Calculations on ordered Hg$_{0.5}$Cd$_{0.5}$CO$_{3}$ [R$\bar{3}$, rhombohedral] with PBE yield a D$_{calc}$ of 5.745 g/cm^3, an average nearest-neighbor distance ⟨d$_{NN}$⟩ of 1.515 Å, an a of 5.067 Å, a c-axis lattice parameter of 16.89 Å and an average nearest-neighbor distance at the 6-coordinate Cd site of 2.332 Å.
Calculations on Sn$_{2}$SiO$_{2}$ [I$\bar{4}$m2, tetragonal] with PBE+D3(BJ) yield a D$_{calc}$ of 5.276 g/cm^3, an average nearest-neighbor distance ⟨d$_{NN}$⟩ of 2.172 Å, an a of 3.727 Å, a c-axis lattice parameter of 13.48 Å and an average nearest-neighbor distance at the 4-coordinate Si site of 2.586 Å.
With PBEsol, we obtain for SbAsNb2O8 [No. 1] a D$_{calc}$ of 5.456 g/cm^3, an average nearest-neighbor distance ⟨d$_{NN}$⟩ of 1.901 Å, an a of 5.166 Å, a cell length b of 5.501 Å, a c-axis lattice parameter of 5.528 Å and an average nearest-neighbor distance at the 6-coordinate Nb site of 2.008 Å.
With PBEsol, we obtain for Bi$_{2}$Sn$_{6}$AuCu [C2, monoclinic] a D$_{calc}$ of 9.173 g/cm^3, an average nearest-neighbor distance ⟨d$_{NN}$⟩ of 2.793 Å, an a of 6.505 Å, a cell length b of 11.94 Å, a c-axis lattice parameter of 6.486 Å and a ∠(a, c) of the conventional cell of 90.11 deg.
With PBEsol, we obtain for PbZn$_{2}$GeO$_{6}$ [R3, rhombohedral] a D$_{calc}$ of 7.665 g/cm^3, an average nearest-neighbor distance ⟨d$_{NN}$⟩ of 1.959 Å, an a of 5.239 Å, a c-axis lattice parameter of 13.85 Å and an average nearest-neighbor distance at the 6-coordinate Pb site of 2.201 Å.
With LDA, we obtain for MgPbCs$_{2}$Br$_{6}$ [Pmm2, orthorhombic] a D$_{calc}$ of 4.761 g/cm^3, an average nearest-neighbor distance ⟨d$_{NN}$⟩ of 2.883 Å, an a of 5.571 Å, a cell length b of 10.79 Å, a c-axis lattice parameter of 5.669 Å and an average nearest-neighbor distance at the 3-coordinate Mg site of 2.530 Å.
Calculations on AgP$_{2}$TaSe$_{6}$ [C2, monoclinic] with PBE+D3(BJ) yield a D$_{calc}$ of 5.906 g/cm^3, an average nearest-neighbor distance ⟨d$_{NN}$⟩ of 2.349 Å, an a of 6.220 Å, a cell length b of 11.88 Å, a c-axis lattice parameter of 6.531 Å and a ∠(a, c) of the conventional cell of 106.1 deg.
With PBEsol, we obtain for GaMn$_{3}$N [Pm$\bar{3}$m, cubic] a D$_{calc}$ of 7.981 g/cm^3, an average nearest-neighbor distance ⟨d$_{NN}$⟩ of 2.017 Å, an a of 3.726 Å and an average nearest-neighbor distance at the 2-coordinate Mn site of 1.863 Å. Measurements on it find a = 3.898 Å (diffraction).
With PBE, we obtain for HfSiO$_{4}$ [F$\bar{4}$3m, cubic] a D$_{calc}$ of 3.193 g/cm^3, an average nearest-neighbor distance ⟨d$_{NN}$⟩ of 1.684 Å, an a of 8.256 Å and an average nearest-neighbor distance at the 4-coordinate Hf site of 1.942 Å. In the lab, HfSiO4 (zircon type (hafnon), I41/amd) shows a density of 6.95 g/cm³ (synthetic).
With r2SCAN+D3(BJ), we obtain for Mo$_{3}$TaS$_{7}$Te [Cm, monoclinic] a D$_{calc}$ of 5.925 g/cm^3, an average nearest-neighbor distance ⟨d$_{NN}$⟩ of 2.436 Å, an a of 25.70 Å, a cell length b of 3.258 Å, a c-axis lattice parameter of 5.633 Å and a ∠(a, c) of the conventional cell of 102.6 deg.
With PBEsol, we obtain for cubic K$_{2}$TeCl$_{6}$ a D$_{calc}$ of 2.715 g/cm^3, an average nearest-neighbor distance ⟨d$_{NN}$⟩ of 2.762 Å, an a of 10.08 Å and an average nearest-neighbor distance at the 6-coordinate Te site of 2.533 Å. In the lab, it shows a = 10.16 Å (K2PtCl6 type (J1_1)). In the lab, K2TeCl6 (phase not stated) shows a density of 2.645 g/cm³.
Calculations on NiIr$_{2}$VSi$_{4}$ [P4/mmm, tetragonal] with PBE yield a D$_{calc}$ of 9.884 g/cm^3, an average nearest-neighbor distance ⟨d$_{NN}$⟩ of 2.522 Å, an a of 4.111 Å, a c-axis lattice parameter of 6.027 Å and an average nearest-neighbor distance at the 15-coordinate V site of 2.782 Å.
Calculations on YSnSbS$_{4}$ [I$\bar{4}$m2, tetragonal] with PBEsol yield a D$_{calc}$ of 4.471 g/cm^3, an average nearest-neighbor distance ⟨d$_{NN}$⟩ of 2.695 Å, an a of 5.533 Å, a c-axis lattice parameter of 11.10 Å and an average nearest-neighbor distance at the 6-coordinate Y site of 2.733 Å.
Calculations on GeHf5N8 [Pm] with PBEsol yield a D$_{calc}$ of 8.510 g/cm^3, an average nearest-neighbor distance ⟨d$_{NN}$⟩ of 1.992 Å, an a of 7.977 Å, a cell length b of 3.470 Å, a c-axis lattice parameter of 8.480 Å and a ∠(a, c) of the conventional cell of 116.4 deg.
Calculations on Zn$_{5}$Sn$_{2}$S$_{6}$Se [R3m, rhombohedral] with PBE yield a D$_{calc}$ of 4.168 g/cm^3, an average nearest-neighbor distance ⟨d$_{NN}$⟩ of 2.428 Å, an a of 3.893 Å, a c-axis lattice parameter of 76.08 Å and an average nearest-neighbor distance at the 4-coordinate Sn site of 2.860 Å.
With PBE, we obtain for SmAlGe [I41md] a D$_{calc}$ of 6.018 g/cm^3, an average nearest-neighbor distance ⟨d$_{NN}$⟩ of 2.740 Å, an a of 4.304 Å, a c-axis lattice parameter of 14.90 Å and an average nearest-neighbor distance at the 12-coordinate Sm site of 3.286 Å. Measurements on SmAlGe (I41md) find a = 4.193, c = 14.573 Å (LaPtSi-type tetragonal, 300 K, powder XRD).
Calculations on K2OsF5Br [I4mm] with PBE yield a D$_{calc}$ of 3.893 g/cm^3, an average nearest-neighbor distance ⟨d$_{NN}$⟩ of 2.224 Å, an a of 6.476 Å and a c-axis lattice parameter of 9.017 Å.
With PBEsol, we obtain for BaK$_{2}$GeO$_{4}$ [I$\bar{4}$, tetragonal] (at 12 GPa) a D$_{calc}$ of 4.710 g/cm^3, an average nearest-neighbor distance ⟨d$_{NN}$⟩ of 2.052 Å, a shortest Ge nearest-neighbour distance of 1.755 Å, a distance from germanium to the furthest atom in its first coordination sphere of 1.755 Å and a volume change of -22.20 %.
Calculations on CsC$_{8}$ [Fddd, orthorhombic] with PBE yield a D$_{calc}$ of 2.915 g/cm^3, an average nearest-neighbor distance ⟨d$_{NN}$⟩ of 1.650 Å, an a of 4.973 Å, a cell length b of 8.614 Å, a c-axis lattice parameter of 24.36 Å and an average nearest-neighbor distance at the 12-coordinate Cs site of 3.373 Å.
With PBE, we obtain for A15 Nb3Os [Pm-3n] (+1% uniaxial strain along [001]) a D$_{calc}$ of 11.29 g/cm^3, an average nearest-neighbor distance ⟨d$_{NN}$⟩ of 2.656 Å, a shortest Os nearest-neighbour distance of 2.876 Å, a distance from osmium to the furthest atom in its first coordination sphere of 2.905 Å and a mean transverse strain ε$_{trans}$ of -0.224 %. When unstrained Nb3Os (Pm-3n) is measured, the density is 11.59 g/cm³.
Calculations on ordered Mg$_{0.25}$Hg$_{0.375}$Zn$_{0.375}$S [P3m1, trigonal] with PBE yield a D$_{calc}$ of 4.898 g/cm^3, an average nearest-neighbor distance ⟨d$_{NN}$⟩ of 2.440 Å, an a of 4.032 Å, a c-axis lattice parameter of 26.55 Å and an average nearest-neighbor distance at the 4-coordinate Mg site of 2.460 Å.
Calculations on Mn2Co3Pt3 [Pmm2] with PBEsol yield a D$_{calc}$ of 14.34 g/cm^3, an average nearest-neighbor distance ⟨d$_{NN}$⟩ of 2.501 Å, an a of 3.626 Å, a cell length b of 5.277 Å, a c-axis lattice parameter of 5.277 Å and an average nearest-neighbor distance at the 12-coordinate Pt site of 2.644 Å.
Calculations on fcc Co with PBE yield a D$_{calc}$ of 8.954 g/cm^3, an average nearest-neighbor distance ⟨d$_{NN}$⟩ of 2.491 Å, an a of 3.523 Å and an average nearest-neighbor distance at the 12-coordinate Co site of 2.491 Å. As measured, Co (Fm-3m) has a density of 8.8 g/cm³ (fcc, 298 K) and a = 3.554 Å (fcc, X-ray diffraction).
With PBEsol, we obtain for PtTiSi [F$\bar{4}$3m, cubic] a D$_{calc}$ of 9.053 g/cm^3, an average nearest-neighbor distance ⟨d$_{NN}$⟩ of 2.527 Å, an a of 5.837 Å and an average nearest-neighbor distance at the 8-coordinate Pt site of 2.527 Å.
Calculations on WNb3Se4Te4 [P3m1] with rVV10 yield a D$_{calc}$ of 7.098 g/cm^3, an average nearest-neighbor distance ⟨d$_{NN}$⟩ of 2.708 Å, an a of 3.568 Å, a c-axis lattice parameter of 27.35 Å and an average nearest-neighbor distance at the 6-coordinate Nb site of 2.760 Å.
With LDA, we obtain for Mo3Zr2N5 [R-3m] a D$_{calc}$ of 8.600 g/cm^3, an average nearest-neighbor distance ⟨d$_{NN}$⟩ of 2.164 Å, an a of 3.112 Å, a c-axis lattice parameter of 37.33 Å and an average nearest-neighbor distance at the 6-coordinate Mo site of 2.169 Å.
Calculations on Mn3CuN [P-4m2] with PBEsol yield a D$_{calc}$ of 7.624 g/cm^3, an average nearest-neighbor distance ⟨d$_{NN}$⟩ of 2.013 Å, an a of 3.779 Å, a c-axis lattice parameter of 7.394 Å and an average nearest-neighbor distance at the 12-coordinate Cu site of 2.653 Å.
Calculations on H$_{2}$CdTiO$_{4}$ [Pm, monoclinic] with PBEsol yield a D$_{calc}$ of 4.976 g/cm^3, an average nearest-neighbor distance ⟨d$_{NN}$⟩ of 1.419 Å, an a of 4.638 Å, a cell length b of 3.084 Å, a c-axis lattice parameter of 5.281 Å and a ∠(a, c) of the conventional cell of 91.05 deg.
Calculations on GaSb [I4mm] (at 1.5 GPa) with rVV10 yield a D$_{calc}$ of 6.052 g/cm^3, an average nearest-neighbor distance ⟨d$_{NN}$⟩ of 2.717 Å and an average nearest-neighbor distance at the 3-coordinate Sb site of 2.808 Å. As measured, GaSb (F-43m) at ambient pressure has a density of 5.6137 g/cm³ (single crystal, 298 K).
Calculations on LaNaSeTe [R3m, rhombohedral] with PBE yield a D$_{calc}$ of 4.791 g/cm^3, an average nearest-neighbor distance ⟨d$_{NN}$⟩ of 3.122 Å, an a of 4.510 Å, a c-axis lattice parameter of 21.75 Å and an average nearest-neighbor distance at the 6-coordinate La site of 3.130 Å.
Calculations on TiHfGe2Si2 [C2] with PBE yield a D$_{calc}$ of 7.323 g/cm^3, an average nearest-neighbor distance ⟨d$_{NN}$⟩ of 2.643 Å, an a of 5.049 Å, a cell length b of 8.646 Å, a c-axis lattice parameter of 5.109 Å and a ∠(a, c) of the conventional cell of 119.5 deg.
Calculations on InB$_{3}$N$_{2}$As$_{2}$ [R3m, rhombohedral] with PBEsol yield a D$_{calc}$ of 5.508 g/cm^3, an average nearest-neighbor distance ⟨d$_{NN}$⟩ of 1.883 Å, an a of 3.255 Å, a c-axis lattice parameter of 32.04 Å and an average nearest-neighbor distance at the 4-coordinate In site of 2.112 Å.